With r²SCAN+rVV10, we obtain for PbBrF (P4/nmm) an elastic stiffness constant C33 of 48.7 GPa, an elastic stiffness constant C44 of 23.1 GPa and an elastic stiffness constant C66 of 32.7 GPa. With LDA, we obtain for AlTa4C3 MAX phase an elastic stiffness constant C33 of 450 GPa, an elastic stiffness constant C44 of 160 GPa and an elastic stiffness constant C66 of 174 GPa. Calculations on gadolinium orthoaluminate perovskite (#62) with r²SCAN+D3 yield an elastic stiffness constant C33 of 405 GPa, an elastic stiffness constant C44 of 150 GPa and an elastic stiffness constant C66 of 162 GPa. With PBE+D3, we obtain for monoclinic zirconium(IV) oxide an elastic stiffness constant C33 of 224 GPa, an elastic stiffness constant C44 of 81.9 GPa and an elastic stiffness constant C66 of 125 GPa. With revPBE+D3, we obtain for LiN3 (lithium azide) (#12) an elastic stiffness constant C33 of 166 GPa, an elastic stiffness constant C44 of 3.1 GPa and an elastic stiffness constant C66 of 21.2 GPa. Calculations on Ca2CuO3 (dicalcium cuprate) (#71) with r²SCAN+U yield an elastic stiffness constant C33 of 275 GPa, an elastic stiffness constant C44 of 114 GPa and an elastic stiffness constant C66 of 42.3 GPa. With revPBE+D3, we obtain for matlockite-type BaClF (P4/nmm) an elastic stiffness constant C33 of 62.5 GPa, an elastic stiffness constant C44 of 18.0 GPa and an elastic stiffness constant C66 of 22.0 GPa. When it is measured, the C33 is 65.6 GPa (sound velocities), the C44 is 20.4 GPa (sound velocities) and the C66 is 23.8 GPa (sound velocities). Calculations on stibnite diantimony trisulfide with vdW-DF3-opt2 yield an elastic stiffness constant C33 of 56.0 GPa, an elastic stiffness constant C44 of 31.6 GPa and an elastic stiffness constant C66 of 8.5 GPa. Calculations on cubic Laves phase Al2Ca with vdW-DF3-opt2 yield an elastic stiffness constant C33 of 117 GPa, an elastic stiffness constant C44 of 41.7 GPa and an elastic stiffness constant C66 of 41.7 GPa. With AM05, we obtain for rock-salt lanthanum monosulphide an elastic stiffness constant C33 of 213 GPa, an elastic stiffness constant C44 of 22.7 GPa and an elastic stiffness constant C66 of 22.7 GPa. Calculations on BiPdLa (#216) with LAK yield an elastic stiffness constant C33 of 108 GPa, an elastic stiffness constant C44 of 27.9 GPa and an elastic stiffness constant C66 of 27.9 GPa. Calculations on chalcopyrite CdGeAs2 (I-42d) with OFR2 yield an elastic stiffness constant C33 of 82.2 GPa, an elastic stiffness constant C44 of 40.8 GPa and an elastic stiffness constant C66 of 39.0 GPa. When it is measured, the C33 is 86.6 GPa (single crystal), the C44 is 43.2 GPa (single crystal) and the C66 is 42.3 GPa (single crystal).